First-principles data

Formula & Space group & Case & experiment & Method & Remark & Result \\
\hline
Pb2ZrTiO6 & Fm-3m, No. 225 & P = 5 GPa & - & DFT-PBE & - & V/N 13.1 Å^3/atom \\
MnFeCo2Ni4 & Pmm2 & - & - & MEAM (force field) & - & minimum optical phonon frequency ω_min at the Γ point (imaginary modes negative) 137.5 cm⁻¹ \\
ScNbInC & P-6m2, No. 187 & - & - & PET-OMat-S (machine-learned potential) & - & V/N 17.1 Å^3/atom \\
Ge5SiN8 & F-43m & - & - & DFT-PBE & - & V/N 9.9 Å^3/atom \\
Sr4Bi3 & I-43d, No. 220 & +2.4% [111] uniaxial strain & unstrained Sr4Bi3 (I-43d): volume 36.81 Å³/atom (diffraction) & PET-MAD-S 1.6 (machine-learned potential) & - & V/N 37.6 Å^3/atom \\
Li2SnF6 & P-31m, No. 162 & uniaxial [11-20] strain of +1%, laterally clamped & - & DFT-r2SCAN & - & total energy per atom referenced to zero strain 0.358 meV atom⁻¹; uniaxial normal stress (compression negative) 1.086 GPa \\
KLaHf2O6 & Fm-3m, No. 225 & - & - & LDA+U & - & Poisson's ratio (Voigt–Reuss–Hill average) 0.269; polycrystalline longitudinal elastic wave velocity vl 6.482 km s⁻¹; aggregate shear-wave velocity VS 3.644 km s⁻¹; elastic-constant Debye temperature TD 508.5 K \\
Bi2Te2Se & - & sheet, +1.5% biaxial strain in its plane & - & HSE06@PBE & - & electron affinity (EA) 4.49 eV \\
Sc3BN4 & Pm, No. 6 & P = 9 GPa & - & DFT-r2SCAN & - & electron effective mass 0.88 mₑ \\
YNbCoAu & Amm2, No. 38 & P = 6 GPa & - & DFT-r2SCAN & - & a-axis length 4.056 Å; cell length b 3.295 Å; lattice constant c 10.72 Å; crystallographic density Dx 10.14 g/cc; average nearest-neighbor distance 2.630 Å; minimum distance from Co to its nearest neighbors 2.578 Å \\
Sr2ZrSnO6 & I4/m, No. 87 & at the lattice parameters of Sr2TiSnO6 & - & HSE03 & - & theoretical energy band gap 5.97 eV \\
α-BeCl2 & Ibam, No. 72 & - & - & PBE+D3 & - & theoretical energy band gap 6.52 eV \\
Ge2ZrNbO6 & Pmm2, No. 25 & - & - & DFT-r2SCAN & - & density of states within about 0.2 eV of the Fermi energy 0.217 states/eV per atom \\
GaAl & R-3m, No. 166 & - & - & DFT (LDA) & - & V/N 16.3 Å^3/atom \\
Al2PAs & R3m, No. 160 & - & - & HSE06+D3(BJ) & - & theoretical smallest direct gap 3.013 eV \\
BiAsSeTe2 & - & sheet & - & DFT-r2SCAN & doubtful & valence band maximum below the vacuum level 5.37 eV \\
SnSiO4 & P-6m2, No. 187 & - & - & DFT-PBE & doubtful & heat of formation -1.99 eV atom⁻¹ \\
hcp Nb & P63/mmc & - & - & PET-OMAD-S (machine-learned potential) & without LO-TO splitting & highest-frequency Γ mode without LO–TO splitting 202 cm⁻¹ \\
V3SbO6 & R3, No. 146 & - & - & PBE+U & - & maximum spin magnetic moment on a single atom 2.630 μ_B \\
LiH & Fm-3m & -1% biaxial strain in the (001) plane & unstrained LiH (Fm-3m): volume 8.16 Å³/atom (diffraction) & DFT-PBEsol & - & V/N 7.7 Å^3/atom \\
Ge2SiC & P-4m2 & +2% biaxial strain in the (001) plane & - & GFN1-xTB (tight binding) & - & V/N 18.4 Å^3/atom \\
P4SeS5 & Cm, No. 8 & P = 1 GPa & - & DFT (LDA) & - & V/N 17.7 Å^3/atom \\
PbSi2C3 & P3m1, No. 156 & - & - & DFT-PBEsol & - & bulk elastic modulus 168 GPa \\
Zn2SSe & P3m1, No. 156 & - & - & MACE-MPA-0 (machine-learned potential) & - & V/N 22.0 Å^3/atom \\